Computed values

At the r2SCAN0 level, the sodium niobium vanadium sulfide Na2NbVS4 (P-6m2) shows a theoretical bandgap of 1.4 eV.
At the MACE-MPA-0 (machine-learned potential) level, Ca3Ga2O6 (I4/mmm) shows a Hill shear modulus of 45.13 GPa, a VRH-averaged elastic modulus E of 120.8 GPa, an elastic constant C11 of 167.2 GPa, an elastic constant C12 of 153.1 GPa, an elastic constant C13 of 61.27 GPa and an elastic constant C33 of 239.5 GPa.
According to HSE06 hybrid DFT, the cesium potassium mercury antimonide Cs2K2HgSb2 (R-3m) has a formation energy of -0.5 eV per atom.
At the r2SCAN meta-GGA level, Pb2Cr3As2O2 (I-4m2) (-2% biaxial strain in the (001) plane) (remark: doubtful: it relaxed to a cell whose proportions differ from the given one's by over 8%) shows a cell volume per atom of 17 Å³/atom.
At the GGA-PBEsol level, ZrTiGe2O8 (I-4) (+2.4% biaxial strain in the (001) plane) shows a cell volume per atom of 10 Å³/atom.
According to PET-OMAD-S (machine-learned potential), AgIn intermetallic (Pm-3m) has a cell volume per atom of 20 Å³/atom.
At the GGA-PBEsol level, the lead manganese sulfide PbMn5S6 (P3m1) shows a D_calc of 4.222 g/cm3, a mean nearest-neighbour distance of 2.386 angstrom, a lattice parameter a of 3.878 angstrom, a unit-cell parameter c of 20.36 angstrom and an average distance from the Mn site to its 4 nearest neighbors of 2.365 angstrom.
According to rev-vdW-DF2, TeAsI (P3m1) has a directional harmonic mean hole mass ⟨1/m_h*⟩⁻¹ of 0.428 m_e, a Hill shear modulus of 16.04 GPa, a VRH-averaged elastic modulus E of 39.86 GPa, an elastic constant C11 of 66.62 GPa and an elastic constant C12 of 17.54 GPa.
According to WC, Ba2ZnB2O6 (R-3m) has an electron band mass of 0.46 m_e.
At the BEEF-vdW level, zinc diphosphide (R3m) (-1% biaxial strain in the (11-20) plane) shows a mean density of states in a window of roughly ±0.2 eV centred on E_F of 0.341 states/eV per atom and a mean Fermi speed of 8.895 10⁵ m/s.
At the r2SCAN meta-GGA level, CsCa2BiO5 (Immm) (remark: doubtful: two programs disagree under PBEsol) shows a directional harmonic mean hole mass ⟨1/m_h*⟩⁻¹ of 1.849 m_e.
At the r2SCAN+D3(BJ) level, CFN (I4mm) shows an electron band mass of 0.77 m_e.
According to r2SCAN meta-GGA, IGZO (R3m) (+1% biaxial strain in the (10-10) plane) has a cell volume per atom of 12 Å³/atom.
According to r2SCAN+D3(BJ), the tungsten zirconium sulfide WZrS4 (Cmm2) has a mean density of states in a window of roughly ±0.2 eV centred on E_F of 0.475 states/eV per atom.
At the r2SCAN meta-GGA level, Mg5La (P4/mmm) shows a D_calc of 2.863 g/cm3, a mean nearest-neighbour distance of 3.141 angstrom, a lattice parameter a of 3.564 angstrom, a unit-cell parameter c of 11.89 angstrom and an average distance from the La site to its 14 nearest neighbors of 3.602 angstrom.
At the HSE06+D3 level, In4Ga2Te3Se3 (P3m1) (at 8 GPa) shows a cell volume per atom of 26 Å³/atom.
According to GGA-PBEsol, Zn2STe (I-42d) has a directional harmonic mean hole mass ⟨1/m_h*⟩⁻¹ of 0.291 m_e.
According to GGA-PBEsol, the indium aluminum sulfide InAlS2 (Cm) (on the lattice of InAlSe2) has a Debye temperature from elastic wave velocities of 153.5 K.
According to BEEF-vdW, Y2Ni4AlSi3 (P-4m2) (-0.8% biaxial strain in the (001) plane) has an energy difference ΔE with respect to the unstrained lattice of 1.149 meV atom⁻¹ and an average in-plane stress (tensile positive) of -1.348 GPa.
At the r2SCAN meta-GGA level, the magnesium mercury telluride Mg3Hg2Te5 (I-4m2) shows a theoretical bandgap of 1.0 eV.
According to r2SCAN meta-GGA, CoIn2 (Fddd) (at 2.5 GPa) has a cell volume per atom of 18 Å³/atom. Measurements on CoIn2 (Fddd) at ambient pressure find a volume of 18.46 Å³/atom (diffraction).
At the optB88-vdW level, MnP-type molybdenum monoarsenide (+2% biaxial strain in the (001) plane) shows a mean density of states in a window of roughly ±0.2 eV centred on E_F of 0.631 states/eV per atom.
According to r2SCAN+D3(BJ), VReSe3Te (Pm) has a mean density of states in a window of roughly ±0.2 eV centred on E_F of 0.339 states/eV per atom.
At the SevenNet-0 (machine-learned potential) level, the vanadium aluminum carbide V6Al2C (Immm) (remark: doubtful) shows a lowest optical-branch frequency at the BZ center (negative for an imaginary mode) of 42.79 cm-1.